- tetragonal DyCu2Si2 (I4/mmm, No. 139), +1% uniaxial strain parallel to [001]: DFT (PBEsol) lattice parameter a 3.913 Å, c lattice constant 10.03 Å, density 7.476 g cm⁻³, mean nearest-neighbour distance 2.488 Å, shortest center-to-vertex distance in the Cu coordination polyhedron 2.368 Å, longest Cu–neighbour distance in the first coordination sphere 2.368 Å [experimental value: unstrained DyCu2Si2 (ThCr2Si2 type, I4/mmm): a = 3.965, c = 9.962 Å (powder, 300 K, X-ray diffraction)]
- AgCuIn2Te4 (I-42m): DFT (r2SCAN) lattice parameter a 6.368 Å, c lattice constant 12.66 Å, density 5.897 g cm⁻³, mean nearest-neighbour distance 2.667 Å
- orthorhombic tridymite (SiO2) (C2221): hybrid DFT (HSE06) lattice parameter a 5.044 Å, b 8.881 Å, c lattice constant 8.355 Å, density 2.133 g cm⁻³, mean nearest-neighbour distance 1.605 Å, shortest center-to-vertex distance in the Si coordination polyhedron 1.601 Å [experimental value: a = 5.034, b = 8.755, c = 8.212 Å (diffraction, on the paper's own axes), density 2.26 g/cm³ (α-tridymite)]
- orthorhombic SrPd5Ge2 (Immm, No. 71): DFT (r2SCAN) lattice parameter a 3.981 Å, b 7.187 Å, c lattice constant 10.02 Å, density 8.859 g cm⁻³, mean nearest-neighbour distance 2.545 Å, shortest center-to-vertex distance in the Pd coordination polyhedron 2.431 Å
- trigonal VSn4S10 (P-3m1, No. 164): rev-vdW-DF2 lattice parameter a 3.622 Å, c lattice constant 28.89 Å, density 4.283 g cm⁻³, mean nearest-neighbour distance 2.550 Å
- rhombohedral MgPb3S3Se (R3m, No. 160): DFT (r2SCAN) lattice parameter a 4.104 Å, c lattice constant 41.12 Å, density 6.819 g cm⁻³, mean nearest-neighbour distance 2.886 Å
- B19 TiAu (Pmma): DFT (r2SCAN) lattice parameter a 4.604 Å, b 2.983 Å, c lattice constant 4.923 Å, density 12.02 g cm⁻³, mean nearest-neighbour distance 2.832 Å, shortest center-to-vertex distance in the Au coordination polyhedron 2.832 Å [experimental value: a = 4.6, b = 2.93, c = 4.85 Å (powder, X-ray diffraction, on the paper's own axes)]
- BaCaCuZn4Ge3 (P-4m2), +3% biaxial strain in the (001) plane: DFT (r2SCAN) lattice parameter a 4.404 Å, c lattice constant 20.95 Å, density 5.889 g cm⁻³, mean nearest-neighbour distance 2.701 Å, shortest center-to-vertex distance in the Zn coordination polyhedron 2.441 Å, longest Zn–neighbour distance in the first coordination sphere 2.655 Å
- tetragonal Fe4TiSnO8 (I-4m2, No. 119): PBE+U lattice parameter a 6.226 Å, c lattice constant 8.619 Å
- rhombohedral LiCa2AgCl6 (R3, No. 146), at 1.5 GPa: hybrid DFT (HSE06) lattice parameter a 6.722 Å, c lattice constant 18.33 Å, density 2.831 g cm⁻³, mean nearest-neighbour distance 2.595 Å, shortest center-to-vertex distance in the Ag coordination polyhedron 2.640 Å, longest Ag–neighbour distance in the first coordination sphere 2.913 Å
- orthorhombic NiZn2Cu5 (Pmmm, No. 47): DFT (r2SCAN) lattice parameter a 2.563 Å, b 5.073 Å, c lattice constant 7.253 Å, density 8.931 g cm⁻³, mean nearest-neighbour distance 2.525 Å
- triclinic C4H20Cl6Ir2O6 (P-1, No. 2), +3% uniaxial strain parallel to [100]: HSE06+D3 lattice parameter a 7.339 Å, b 7.419 Å, c lattice constant 8.500 Å, density 2.952 g cm⁻³, mean nearest-neighbour distance 1.286 Å, shortest center-to-vertex distance in the C coordination polyhedron 1.080 Å [experimental value: C4H20Cl6Ir2O6 (P-1): a = 7.144, b = 7.488, c = 8.636 Å (single crystal, 100 K, single-crystal X-ray diffraction, on the paper's own axes)]
- monoclinic MgZn2 (C2/c, No. 15), (001) plane strained biaxially by +1%: DFT (r2SCAN) lattice parameter a 8.560 Å, b 4.791 Å, c lattice constant 5.753 Å, density 5.214 g cm⁻³, mean nearest-neighbour distance 2.727 Å, shortest center-to-vertex distance in the Zn coordination polyhedron 2.689 Å [experimental value: unstrained MgZn2 (η', distorted Ni2In (B8_2) type, P21/m): density 4.34 g/cm³ (density from lattice constants, precipitate in Al-Zn-Mg alloy, electron diffraction)]
- C10H10Fe (P21/c), at 1 GPa: r²SCAN+D3(BJ) lattice parameter a 5.526 Å, b 7.863 Å, c lattice constant 9.637 Å, density 1.784 g cm⁻³, mean nearest-neighbour distance 1.123 Å, shortest center-to-vertex distance in the Fe coordination polyhedron 2.026 Å
- GeS2 (P42/nmc), +3% uniaxial strain along [001]: HSE06+D3 lattice parameter a 3.468 Å, c lattice constant 11.80 Å, density 3.200 g cm⁻³, mean nearest-neighbour distance 2.229 Å, shortest center-to-vertex distance in the S coordination polyhedron 2.229 Å, longest S–neighbour distance in the first coordination sphere 2.229 Å [experimental value: unstrained GeS2 (P42/nmc): a = 3.469, c = 10.975 Å (powder, Rietveld refinement); unstrained GeS2 (orthorhombic, Fdd2): density 3.01 g/cm³ (298 K)]
- tetragonal Pd5PbP (P4/mmm, No. 123): DFT (r2SCAN) lattice parameter a 3.977 Å, c lattice constant 7.162 Å, density 11.29 g cm⁻³, mean nearest-neighbour distance 2.537 Å